First-principles data

| crystal | symmetry | system | theory | result | experimental value |
|---|---|---|---|---|---|
| orthorhombic ReMo2WS8 | Imm2, #44 | (010) plane strained biaxially by +2.4% | PBE+D3(BJ) | unit-cell parameter a 3.216 Å; cell parameter along the b axis 23.87 Å; c-axis length 5.576 Å; volumetric mass density 6.352 g/cc; average nearest-neighbor distance 2.405 Å; shortest Mo–neighbor distance in the first coordination shell 2.414 Å | - |
| LiCu$_3$Cr$_2$F$_{12}$ | Cmmm | - | PBE+U | unit-cell parameter a 6.594 Å; cell parameter along the b axis 7.239 Å; c-axis length 9.280 Å | - |
| Ag$_3$Cu$_3$Sn$_2$ | Pmm2 | - | PBEsol | unit-cell parameter a 4.490 Å; cell parameter along the b axis 5.801 Å; c-axis length 4.957 Å; volumetric mass density 9.667 g/cc; average nearest-neighbor distance 2.732 Å; shortest Cu–neighbor distance in the first coordination shell 2.690 Å | - |
| GeSiO$_4$ | Cmmm | - | LDA | unit-cell parameter a 6.014 Å; cell parameter along the b axis 6.074 Å; c-axis length 2.773 Å; volumetric mass density 5.401 g/cc; average nearest-neighbor distance 1.797 Å | - |
| CeLaRu$_4$ | F$\bar{4}$3m | - | PBEsol | unit-cell parameter a 7.524 Å; volumetric mass density 10.65 g/cc; average nearest-neighbor distance 2.810 Å | - |
| kesterite Cu$_2$ZnSnS$_4$ | - | +2% biaxial strain parallel to (001) | PBEsol | unit-cell parameter a 5.490 Å; c-axis length 10.49 Å; volumetric mass density 4.616 g/cc; average nearest-neighbor distance 2.318 Å; shortest Cu–neighbor distance in the first coordination shell 2.292 Å; d$_{max}$ from Cu to its first coordination shell 2.295 Å | unstrained Cu2ZnSnS4 (I-4): a = 5.432, c = 10.831 Å (295 K, neutron powder Rietveld refinement), density 4.404 g/cm³ (single crystal) |
| PtNi5 | Cmmm | +1% uniaxial strain along [001] | PBE | unit-cell parameter a 3.606 Å; cell parameter along the b axis 10.74 Å; c-axis length 3.654 Å; volumetric mass density 11.46 g/cc; average nearest-neighbor distance 2.507 Å; shortest Ni–neighbor distance in the first coordination shell 2.473 Å | - |
| Ta$_3$WC$_2$N$_2$ | Cm | -2.4% biaxial strain parallel to (100) | PBE | unit-cell parameter a 12.65 Å; cell parameter along the b axis 2.899 Å; c-axis length 5.025 Å; volumetric mass density 15.28 g/cc; average nearest-neighbor distance 2.195 Å; shortest C–neighbor distance in the first coordination shell 2.179 Å | - |